Simulation summary

Task: estimate the PBEsol result for Rb2Se3 (Cmc21).
Answer: length of lattice vector a 7.599 angstrom, b-axis lattice constant 10.98 angstrom, lattice parameter c 7.720 angstrom, ρ 4.204 g/cc, avg. NN distance rNN 2.804 angstrom and minimum first-shell distance around Rb 3.379 angstrom
When it is measured, a = 7.856, b = 10.858, c = 7.977 Å (diffraction, on the paper's own axes).

Q: What does PBE give for ZnSnO2 (P4mm)?
A: The calculated band-gap energy is 1.51 eV.

Q: What does PBEsol give for InGa4As2Sb3 (I-4m2)?
A: The length of lattice vector a is 4.265 angstrom, the lattice parameter c is 30.00 angstrom, the ρ is 5.531 g/cc, the avg. NN distance rNN is 2.574 angstrom, the minimum first-shell distance around Ga is 2.517 angstrom and the largest Ga–ligand distance in the first coordination shell is 2.629 angstrom.

Task: estimate the PBE0 result for HgZnTe2 (P-4m2).
Answer: calculated minimum vertical band gap 1.572 eV

Task: estimate the SevenNet-0 (machine-learned potential) result for PbLaScO4 (I4mm) (+3% strain applied along the [001] axis).
Answer: energy relative to the unstrained structure 0.984 meV atom⁻¹ and longitudinal stress in uniaxial tension (+) or compression (−) 0.717 GPa

Task: estimate the GFN1-xTB (tight binding) result for SnSi3C4 (P-43m) (+0.8% strain applied along the [111] axis).
Answer: energy relative to the unstrained structure 0.820 meV atom⁻¹ and longitudinal stress in uniaxial tension (+) or compression (−) 2.830 GPa

Task: estimate the TPSS result for SnGe3Te4 (Cm).
Answer: calculated band-gap energy 0.23 eV

Task: estimate the MACE-MPA-0 (machine-learned potential) result for BaHfAl4 (F-43m) (+2% (111) biaxial strain).
Answer: energy relative to the unstrained structure 6.659 meV atom⁻¹ and mean biaxial stress (tension positive) 2.457 GPa

Q: What does GFN1-xTB (tight binding) give for WMo3S8 (Pmm2) (remark: doubtful: it relaxed to a cell whose proportions differ from the given one's by over 8%)?
A: The bulk modulus is 56 GPa.

Q: What does PBE+D3(BJ) give for AgH4GaO4 (P2/m) (under 2 GPa)?
A: The calculated minimum vertical band gap is 1.146 eV.

Q: What does LDA+U give for Mg2STe (P-4m2)?
A: The calculated minimum vertical band gap is 1.652 eV.

Q: What does WC give for HfZr4Ti3Si8 (Pm) (biaxially strained by +1.5% in the (001) plane, cell otherwise fixed)?
A: The electronic density of states near the Fermi level (within about 0.4 eV) is 0.385 states/eV per atom.

Q: What does CHGNet 0.3.0 (machine-learned potential) give for TaW2O8 (Cmmm)?
A: The G_VRH is 98.79 GPa, the Hill Young's modulus EH is 260.2 GPa, the Poisson's ratio (Hill) is 0.317, the polycrystalline longitudinal sound velocity is 6.627 km/s, the transverse sound velocity vt of the polycrystalline aggregate is 3.432 km/s and the θD from elastic constants is 497.1 K.

Q: What does r2SCAN+D3(BJ) give for BaCaZr2O6 (Imm2)?
A: The atomic volume is 13.9 Å^3/atom.

Q: What does PBE give for rocksalt ZrB?
A: The atomic volume is 14.8 Å^3/atom.

Task: estimate the PBEsol result for Pb3HfTi2O9 (Cmmm) (remark: doubtful).
Answer: directionally averaged hole effective mass (harmonic mean) 0.454 m0